Calculated properties

SrCuAgSn2 (I-4m2)
functional: r2SCAN meta-GGA
resistivity times mean free path along worst axis: 17.8 ×10⁻¹⁶ Ω m²

Cu2ZrTeS2 (C2/m)
functional: r2SCAN meta-GGA
formation energy: -0.9 eV/atom

Cs4CuAgAs2 (C2/m)
functional: r²SCAN+rVV10
electron density of states mass: 0.67 m_e
effective density of conduction states at 300 K: 1.4e+19 per cm³
distance to the next conduction band: 0.87 eV
hole mass: 1.7 m_e
hole density of states mass: 1.6 m_e
effective density of valence states at 300 K: 5.3e+19 per cm³

NaHgAuS2 (Pccm)
functional: r²SCAN+rVV10
hole mass (along b): 0.37 m_e
hole mass (along a): 1.1 m_e
hole mass (along c): 5.2 m_e

Fr2Al2Sb3 (C2/m)
functional: r²SCAN+rVV10
states at the Fermi level: 0.22 per eV per atom

K3PaBr6 (P21/c)
functional: r²SCAN+rVV10
distance to the next valence band of its spin: 0.00 eV

La3Al2Sn2 (Immm)
functional: r2SCAN meta-GGA
formation energy: -0.8 eV/atom

Rb8Au5Cl (I-4)
functional: r2SCAN meta-GGA
electrons per atom (filled shells, Rb 4p): 6.0
band centre from the Fermi level (filled shells, Rb 4p): -13.24 eV
electrons per atom (filled shells, Au 5d): 9.9
band centre from the Fermi level (filled shells, Au 5d): -4.26 eV
electrons per atom (filled shells, Cl 3p): 5.8
band centre from the Fermi level (filled shells, Cl 3p): -5.27 eV

C12H8CdCl2N2 (C2/c)
functional: r²SCAN+rVV10 shifted to the HSE06 gap
refractive index at 589 nm (at 28° from c): 1.63
refractive index at 589 nm (along b): 2.03
refractive index at 589 nm (at 45° from a): 2.27

Sc2Hf3Fe2 (C2/m)
functional: r2SCAN meta-GGA
remark: metallic, and in good metals electrons carry most of the heat
bulk over shear modulus: 2.23
longitudinal sound speed: 4.09 km/s
transverse sound speed: 2.16 km/s
mean sound speed: 2.42 km/s
Debye temperature: 269 K
minimum lattice thermal conductivity: 0.65 W/(m K)

K2CePd3S6 (Fmmm)
functional: r²SCAN+rVV10
energy above hull: 0.0 meV/atom
cohesive energy: 4.33 eV/atom
density: 4.28 g/cm³

MgSb4Se7 (P-3m1)
functional: r²SCAN+rVV10
distance to the next valence band: 0.33 eV

BaSr2Hf2O7 (I4/mmm)
functional: r2SCAN meta-GGA
quadrupole coupling size (Sr): 58.9 MHz
highest NQR line (Sr): 9.81 MHz
field gradient Vzz (Hf): 0.26 ×10²¹ V/m²
field gradient's asymmetry (Hf): 0.00
quadrupole coupling size (Hf): 21.4 MHz
highest NQR line (Hf): 4.58 MHz

Cr4AlSiC2 (P-6m2)
functional: r2SCAN meta-GGA
resistivity times mean free path along worst axis: 78.5 ×10⁻¹⁶ Ω m²

Sc4AsS4 (I4/m)
functional: r2SCAN meta-GGA
elastic constant (C11): 161 GPa
elastic constant (C12): 26.9 GPa
elastic constant (C13): 36.9 GPa
elastic constant (C33): 193 GPa
elastic constant (C44): 44.8 GPa
elastic constant (C66): 49.6 GPa

K2ZnGeTe4 (I-42m)
functional: r²SCAN+rVV10
electron mass (in the ab plane): 0.31 m_e
electron mass (along c): 0.32 m_e

Tl3Sm2TmSe6 (C2/m)
functional: r²SCAN+rVV10
nearest neighbours (Tm–Se): 2.83 Å
nearest neighbours (Sm–Se): 2.91 Å
nearest neighbours (Tl–Se): 3.27 Å

Ce3Al2I2 (C2/m)
functional: r²SCAN+rVV10
volume: 31 Å³/atom
experiment: volume 31.06 Å³/atom (293 K, diffraction)

C21H14BrFO2S (P-1)
functional: r²SCAN+SOC
valence spin splitting: 0.00 meV
valence spin splitting coefficient α: 0.00 eV Å
conduction spin splitting: 0.00 meV
conduction spin splitting coefficient α: 0.00 eV Å

C18H30Ag6N4O18S2 (P-1)
functional: r²SCAN+rVV10
field gradient Vzz (S): -0.57 ×10²¹ V/m²
field gradient's asymmetry (S): 0.83
quadrupole coupling size (S): 0.963 MHz
highest NQR line (S): 0.534 MHz

Sc3Pt (Pnma)
functional: r2SCAN meta-GGA
nearest neighbours (Sc–Pt): 2.64 Å

MnNi2CuN (P4/mmm)
functional: r2SCAN meta-GGA
states at the Fermi level: 0.37 per eV per atom

Mg14NiMnO16 (Pmmm)
functional: r²SCAN+U
shear modulus: 127 GPa
Young's modulus: 305 GPa
Poisson ratio: 0.20
density: 3.92 g/cm³
hydrostatic bulk modulus: 169 GPa
universal anisotropy index: 0.13

NH4Gd(C2O4)2·H2O (P2/c)
functional: r²SCAN+rVV10
electron mass (at 9° from the normal to the bc plane): 1.8 m_e
electron mass (at 9° from c): 2.9 m_e
electron mass (along b): 6.5 m_e

Hf3Ga4 (Cmcm)
functional: r2SCAN meta-GGA
states at the Fermi level per eV per atom of its element (Hf 5d): 0.74
states at the Fermi level per eV per atom of its element (Ga 4s): 0.017
states at the Fermi level per eV per atom of its element (Ga 4p): 0.15

Sr2ZnSbS5 (Cmc21)
functional: r2SCAN meta-GGA
calculated band gap: 0.0 eV

olivine FePO4 (Pnma)
functional: r²SCAN+U
shear modulus: 52.9 GPa
Young's modulus: 123 GPa
Poisson ratio: 0.16
density: 3.64 g/cm³
hydrostatic bulk modulus: 60.1 GPa
universal anisotropy index: 0.28
experiment: density 3.672 g/cm³ (heterosite, calculated from X-ray cell); FePO4 (P3121): bulk modulus 24.2 GPa (high-pressure neutron powder diffraction)

Zr5Pt (Cm)
functional: r2SCAN meta-GGA
colour CIELAB (L*): 81
colour CIELAB (a*): 0.00
colour CIELAB (b*): 1
colour CIELAB (C*): 1

CrMnSi2 (P21)
functional: r2SCAN meta-GGA
plasma frequency: 2.50 eV
rms Fermi velocity: 3.85 ×10⁵ m/s
resistivity times mean free path: 31.5 ×10⁻¹⁶ Ω m²
lowest plasma frequency: 2.41 eV
highest plasma frequency: 2.57 eV
resistivity times mean free path along best axis: 29.9 ×10⁻¹⁶ Ω m²

ZrCuAu (P-6m2)
functional: r2SCAN meta-GGA
width of hyperbolic range: 0.00 eV
mean interband ε2 from 800 to 2500 nm: 42

CuAu2 (C2/m)
functional: r2SCAN meta-GGA
colour CIELAB (L*): 83
colour CIELAB (a*): 3
colour CIELAB (b*): 10
colour CIELAB (C*): 11

Gd3FeO6 (Cmc21)
functional: r²SCAN+U
bulk modulus: 143 GPa